Simulation summary

Sn3PbGe4Si4 (Cm), -0.5% uniaxial strain along [010] by GFN1-xTB (tight binding) => strain energy per atom 0.131 meV per atom, applied uniaxial stress (σ > 0 for tension) -0.352 GPa
SrPd₂As₂ (I4/mmm) by revPBE => density of states within about 0.2 eV of the Fermi energy 0.373 states/eV per atom
BaSrTi2O6 (P4/mmm), +1.5% uniaxial strain along [001] by rigid-ion Morse (force field) => lowest optical phonon frequency at Γ (imaginary shown as negative) 116.5 cm⁻¹
ZB gallium(III) arsenide by GW (G₀W₀@LDA) => theoretical smallest valence-to-conduction band gap at the same k-point 0.979 eV [lab value: band gap = 1.43 eV (sphalerite, at Γ)]
nickel monoxide (NiO), 2D sheet, +1.2% in-plane uniaxial strain perpendicular to the shortest lattice vector by DFT (PBEsol) => density of states within about 0.2 eV of the Fermi energy 0.701 states/eV per atom, spin polarization around the Fermi energy -39.42 %, largest on-site spin moment 0.862 μB, strain energy per atom 1.690 meV per atom, uniaxial membrane stress (negative in compression) 1.319 N/m
La₃YTi₄O₁₂ (Im-3m) by PET-OMat-S (machine-learned potential) (remark: without LO-TO splitting) => highest phonon wavenumber at q = 0 (without LO–TO splitting) 656 cm⁻¹
GeSc₂Te₄ (Cmme) by PBE0 => theoretical E_g 1.11 eV
ZrTa₂ (I4/mmm), +3% axial strain in the [001] direction by PET-MAD-S 1.6 (machine-learned potential) => mean atomic volume 19.9 Å³ per atom
GaAlSb₂ (Cm), +2% equibiaxial strain in (001), other strain components zero by DFT (PBE) => average nearest-neighbor distance ⟨d_NN⟩ 2.853 Å, shortest bond length from Al to its first coordination sphere 2.837 Å, longest Al bond length in the first coordination shell 2.898 Å
CaSrTi₂O₆ (P4/mmm) by revPBE => mean atomic volume 12.2 Å³ per atom
In₆N₂As₃Sb (P3m1) by PET-OMat-S (machine-learned potential) => mean atomic volume 25.8 Å³ per atom
L12 LaSn3 (Pm-3m), +1.5% uniaxial strain along [001] by r2SCAN meta-GGA (remark: without LO-TO splitting) => highest phonon wavenumber at q = 0 (without LO–TO splitting) 141 cm⁻¹
InLiO (P4/mmm), (001)-plane biaxial strain: +0.5% by r2SCAN meta-GGA (remark: without LO-TO splitting) => highest phonon wavenumber at q = 0 (without LO–TO splitting) 379 cm⁻¹
GeSi3C (R3m), +3.6% biaxial strain in the (0001) plane by DFT (PBE) => mean atomic volume 18.0 Å³ per atom
CdLa₂P₂Te (P-6m2) by optB88-vdW => m_h* (harmonic average over directions) 0.491 m₀
BaSr₂Ti₃O₉ (P-3m1) by DFT (PBEsol) (remark: without LO-TO splitting) => highest phonon wavenumber at q = 0 (without LO–TO splitting) 795 cm⁻¹
RuFe2Pt (P4/mmm) by AM05 => total magnetic moment per atom 0.00 μB per atom
KLaHf₂O₆ (Amm2) by DFT (PBEsol) (remark: doubtful; without LO-TO splitting) => highest phonon wavenumber at q = 0 (without LO–TO splitting) 780 cm⁻¹
CoRu (P4/mmm) by DFT (PBEsol) => lowest optical phonon frequency at Γ (imaginary shown as negative) 176.3 cm⁻¹
magnesium metatitanate (MgTiO₃) (C2/c) by rigid-ion Morse (force field) => mean atomic volume 12.0 Å³ per atom [lab value: MgTiO3 (R-3): volume = 10.25 Å³/atom (diffraction)]
MnCoNi6 (P4/mmm), +1.6% biaxial strain in the (001) plane, other dimensions held by PET-OMat-S (machine-learned potential) => strain energy per atom 6.777 meV per atom, mean biaxial stress (tension positive) 5.980 GPa
indium niobate (InNbO₄) (Cmmm) by DFT (PBEsol) => unit cell dimension a 6.763 Å, b-axis lattice constant 6.979 Å, c lattice constant 3.135 Å, ρ_calc 6.099 g/cm3, average nearest-neighbor distance ⟨d_NN⟩ 2.001 Å, shortest bond length from Nb to its first coordination sphere 1.953 Å
RhCuAl₄ (P4/mmm) by DFT-LDA (remark: doubtful: it includes the strain energy of another functional's geometry) => enthalpy of formation -0.37 eV atom⁻¹
In3Al2GaSe6, sheet, +0.75% uniaxial strain along a shortest lattice vector by HSE06@PBE => theoretical smallest valence-to-conduction band gap at the same k-point 2.412 eV
Ba₂NiCo₂O₆ (R-3m) by PBE+U => largest on-site spin moment 2.840 μB
MgZn₂O₃ (P6₃mc) by r2SCAN meta-GGA (remark: doubtful: it includes the strain energy of another functional's geometry) => total energy minus that of the P3m1 configuration in which 33% of pairs are unlike 0.147 meV per atom
AlGaCO (R3m), P = 20 GPa by DFT (PBEsol) => volumetric strain -11.57 %
Co₃Fe (C2/m) by MACE-MPA-0 (machine-learned potential) => enthalpy of formation 0.03 eV atom⁻¹
Zr3C (R-3c) by DFT (PBE) => mean atomic volume 19.0 Å³ per atom
Ga3AlAs2Sb2 (P3m1) by PET-MAD-S 1.6 (machine-learned potential) => enthalpy of formation -0.33 eV atom⁻¹
chromium difluoride (CrF₂) (P2₁/c) by DFT (PBE) => total magnetic moment per atom 1.33 μB per atom
Pd₄Ag₅Sn₃ (P3m1) by DFT (PBE) (remark: doubtful: it includes the strain energy of another functional's geometry) => enthalpy of formation -0.18 eV atom⁻¹